Computed values

Ag_Pd (5-fold site) in La2Pd3ZnSn4 [C222] (sublattice concentration 1/9) was studied in HSE03, where its near-Fermi-level density of states (DOS, window half-width ≈ 0.4 eV) equals 0.363 states/eV per atom.
The (100) facet of zircon LuVO4 (slab thickness = 7.0 Å) was studied in HSE06, where its computed band gap equals 4.79 eV. Experimentally, bulk LuVO4 (I41/amd) has a band gap of 3.76 eV (optical absorption).
Within r²SCAN, Pb_Au in purple plague (AuAl2) (sublattice concentration 1/16) (remark: doubtful) is found to have a substitutional energy of 2.26 eV.
Within HISS, the (110) facet of FrTlCl3 [Fm-3m] (slab thickness = 11.7 Å) is found to have an ionization potential (IP) of 6.93 eV.
Within LDA, TiTaGe [P-62m] (remark: doubtful: it includes the strain energy of another functional's geometry) is found to have an E_form of -0.51 eV per atom.
Within HSE06, a (100) film of Ba2SrS3 (slab thickness ca. 11 Å, Miller indices {110} referred to the underlying cubic lattice) is found to have an ionization potential (IP) of 4.30 eV.
Within HSE06, Ga_Ge in PdGeSe3 [C2/m] (sublattice concentration 1/6) (remark: doubtful: it includes the strain energy of another functional's geometry) is found to have a substitutional energy of 0.33 eV.
Zr substituting for Mo in SrMoO4 [C2/c] (1 in 4) was studied in LAK, where its total magnetic moment per cell equals 2 Bohr magnetons and its maximum spin magnetic moment on a single atom equals 0.680 Bohr magnetons.